Hf1 O8 Si1 Sn2 in Pmmm | revTPSS (remark: doubtful: it includes the strain energy of another functional's geometry) | heat of formation -2.31 eV/atom
O12 Si3 Sn1 Ti2 in P1 | r2SCAN+rVV10 | heat of formation -2.83 eV/atom
Al3 Mg1 Si8 in R-3m | DFT-PBEsol | heat of formation 0.14 eV/atom
ordered Zr0.5Ti0.5Te2, 2D sheet | DFT (LDA) (remark: doubtful: it includes the strain energy of another functional's geometry) | heat of formation -0.68 eV/atom
Ba1 O6 Pb1 Sn1 Zr1 in F-43m | DFT-PBE | heat of formation -2.35 eV/atom
ordered Ta0.5Nb0.5P in Imm2 | SCAN (remark: doubtful: it includes the strain energy of another functional's geometry) | heat of formation -1.02 eV/atom
S3 Sn1 Zn1 in R3c | PBE+D3(BJ) | heat of formation -0.53 eV/atom
orthorhombic germanium selenide | DFT-PBE (remark: doubtful: it includes the strain energy of another functional's geometry) | heat of formation -0.23 eV/atom [experiment: formation enthalpy -50.3 kJ/mol (298.15 K, fluorine combustion calorimetry)]
lanthanum dititanate pyrochlore | DFT-PBE | heat of formation -3.29 eV/atom
chalcopyrite CdSnAs2 in I-42d | PET-OMAD-S (machine-learned potential) | heat of formation -0.09 eV/atom [experiment: formation enthalpy -60.7 kJ/mol]
Cu3 Fe1 Y6 in P-6 | MACE-MPA-0 (machine-learned potential) | heat of formation -0.06 eV/atom
Nb3B2 in P4/mbm | DFT-PBEsol | heat of formation -0.70 eV/atom
nickel bromide in R-3m | DFT (LDA) (remark: doubtful: it includes the strain energy of another functional's geometry) | heat of formation -0.57 eV/atom [experiment: formation enthalpy -212 kJ/mol, or -0.732 eV/atom (298.15 K, solution calorimetry in HCl)]
Cu2 Ni1 in Immm | WC | heat of formation 0.03 eV/atom
germanium dioxide in P6422 | DFT-PBEsol (remark: doubtful: it includes the strain energy of another functional's geometry) | heat of formation -1.55 eV/atom [experiment: GeO2 (phase not stated): formation enthalpy -2.004 eV/atom (298 K)]
La1 Lu2 O6 Y1 in Pm | SevenNet-l3i5+D3(BJ) (machine-learned potential) | heat of formation -3.61 eV/atom
Al5 As6 Ga2 In1 P2 in Pm | PET-OMat-S (machine-learned potential) | heat of formation -0.43 eV/atom
Sc4InN5 in C2/m | DFT-r2SCAN | heat of formation -1.72 eV/atom
Mg3ZnS2O2 in Cmmm | DFT-PBEsol | heat of formation -1.53 eV/atom
I1 P1 Zr1 in P3m1, 2D sheet, 1-layer | PBE+D3(BJ) | heat of formation -0.84 eV/atom
ordered Hf0.5Ti0.5Se2 in C2/m | PBE+D3(BJ) | heat of formation -1.21 eV/atom
Co2 Ni1 Si6 in I4/mmm | DFT-PBE | heat of formation -0.46 eV/atom
C1 Ge4 Si3 Sn2 in Cm | DFT-PBE (remark: doubtful: it includes the strain energy of another functional's geometry) | heat of formation 0.28 eV/atom
S1 Se1 Ta2 Te6 W2 in Pm | DFT-PBE (remark: doubtful: it relaxed to a cell whose proportions differ from the given one's by over 8%) | heat of formation -0.30 eV/atom
Ag1 Cu1 Ni4 Sb1 Sn1 in I-4m2 | DFT (LDA) | heat of formation -0.04 eV/atom
ordered Sb2Se1.5Te1.5 in P-1 | r2SCAN+rVV10 (remark: doubtful: it includes the strain energy of another functional's geometry) | heat of formation -0.19 eV/atom
C5 Ge3 Si6 Sn2 in Imm2 | PBE+rVV10L (remark: doubtful: it includes the strain energy of another functional's geometry) | heat of formation 0.49 eV/atom
TiTaO4 in P21/c | DFT-r2SCAN (remark: doubtful: it includes the strain energy of another functional's geometry) | heat of formation -3.13 eV/atom
S1 Se1 Si1 in I212121 | SevenNet-l3i5+D3(BJ) (machine-learned potential) | heat of formation -0.58 eV/atom
corundum-type Ti2O3 in R-3c | DFT-PBEsol (remark: doubtful: it includes the strain energy of another functional's geometry) | heat of formation -3.03 eV/atom [experiment: formation enthalpy -1520.9 kJ/mol (β, 298 K)]
Co6 Ta1 W1 in P-6m2 | DFT-PBE | heat of formation -0.16 eV/atom
BeCd2SSe2 in Imm2 | DFT-PBE | heat of formation -0.66 eV/atom